- TaRh₆Au₂ [Immm]: r²SCAN DOS within ~0.2 eV of EF 1.044 states/eV per atom
- In₂Ga₃N₂Sb₃ [R3m]: r²SCAN DOS within ~0.2 eV of EF 0.179 states/eV per atom
- ordered Ba₃Hf₀.₅Ti₁.₅O₇ [Amm2], at the lattice parameters of Ba₆HfZr₃O₁₄: r²SCAN average nearest-neighbor distance 2.220 angstrom, average distance from the Ti site to its 6 nearest neighbors 2.049 angstrom
- NpSi [P2₁/m], +3% (100) biaxial strain: PBEsol+SOC magnetic moment per atom 0.0 μB per atom
- HfZrTaS6, sheet, +2.4% biaxial strain in its plane: DFT-LDA electron work function 5.5 eV
- NaMgSb [P4/nmm]: DFT-LDA CBM effective mass 0.39 mₑ
- Au₂CuIn₂ [C2/m]: vdW-DF-cx+SOC DOS within ~0.2 eV of EF 0.302 states/eV per atom
- SrNb₂O₆ [P3̄1m]: mBJ (remark: doubtful) reciprocal of the direction-averaged inverse hole effective mass 1.596 mₑ
- Mo₄ReS₉Te [Cm], -0.8% (001) biaxial strain: HSE06+D3(BJ) (remark: doubtful: the cells may be in different spin or electronic states, so their differences needn't come from the stated change) largest local spin magnetic moment μ_spin 0.626 Bohr magnetons
- HfZr₂GeS₈ [C222]: WC formation enthalpy -1.2 eV per atom
- Cd3SnTe3S [Cm], on the lattice of Pb3SnTe3S: HSE calculated energy gap 0.9 eV
- TaMo₂ [P6₃/mmc]: HSE average volume per atom 17 Å^3/atom
- LaSn₂BiO₆ [R3̄], at the lattice parameters of LaSn₂TaO₆: GGA-PBEsol calculated lowest direct bandgap 1.525 eV
- C10H7N3 [P-1], +2.4% biaxial strain in the (010) plane, other dimensions held: HSE12s calculated energy gap 3.1 eV
- MnFeGe₂ [P4/mmm], at the lattice parameters of MnFeSi₂: PBEsol+DMFT calculated energy gap 0.0 eV
- FePt₄Zn [P4/mmm]: HSE average volume per atom 15 Å^3/atom
- YLuTa₂N₄O₂ [Fmm2]: WC (remark: doubtful: it includes the strain energy of another functional's geometry) formation enthalpy -1.9 eV per atom
- Cs₂Rb₂KCuSb₂ [R3̄m], -2% (101̄0) biaxial strain: GW (G0W0 from r²SCAN) calculated lowest direct bandgap 1.806 eV
- Ga₂S₃ [Cm], under uniaxial strain of +0.8% in the [001] direction: r²SCAN (remark: doubtful) lattice parameter along the a axis 16.04 angstrom
- TaRhPtZn [I4̄m2]: PET-OMat-S (machine-learned potential) C44 90.05 GPa, Hill-averaged Poisson ratio 0.340, polycrystalline longitudinal sound velocity 4.629 km s⁻¹, aggregate shear-wave velocity VS 2.280 km s⁻¹, Debye temperature from elastic constants 307.6 K
- TiTa₃B₄ [Pmm2], under uniaxial strain of -2.4% in the [001] direction: r²SCAN largest Ta–ligand distance in the first coordination shell 2.518 angstrom, mean transverse normal strain 0.453 %
- Ti2Si2MoC5 [P3m1]: vdW-DF3-opt1 DOS within ~0.2 eV of EF 0.391 states/eV per atom
- Cu₉In₂Ge [P4/mmm]: BEEF-vdW average volume per atom 14 Å^3/atom
- CoB₂SnO₆ [R3̄]: PET-OMat-S (machine-learned potential) frequency of the lowest Γ-point optical mode (negative values denote imaginary frequencies) 182.6 cm^-1
- A15 V₃Pt: MEAM (force field) average volume per atom 14 Å^3/atom; vs measured: volume = 13.95 Å³/atom (diffraction)
- LaAlO [P4/nmm]: MACE-MPA-0 (machine-learned potential) C11 92.21 GPa, C12 30.21 GPa, C13 32.34 GPa, C33 116.6 GPa, C44 -2.37 GPa
- beta-acetonitrile (C₂H₃N) [Cmc2₁]: rVV10 average volume per atom 10 Å^3/atom; vs measured: volume = 10.74 Å³/atom (206 K, diffraction)
- BaSr₂MgTe₄ [P1̄]: r²SCAN CBM effective mass 0.26 mₑ
- Rb₂PbSb₂ [Ibam]: r²SCAN CBM effective mass 1.31 mₑ
- Sr3LiPd3 [Cmcm], +5.4% shear strain between [010] and [100]: HSE12s DOS within ~0.4 eV of EF 0.365 states/eV per atom, total energy per atom referenced to zero strain 4.920 meV/atom, shear stress component 1.124 GPa
- GeSnO4 [C2], at 2.5 GPa: r²SCAN average volume per atom 15 Å^3/atom
- VAg₆In [P4/mmm]: r²SCAN (remark: not the ground state) C13 91.60 GPa, C33 105.1 GPa, C44 51.35 GPa, largest local spin magnetic moment μ_spin 2.894 Bohr magnetons, Hill-averaged Poisson ratio 0.377, polycrystalline longitudinal sound velocity 3.717 km s⁻¹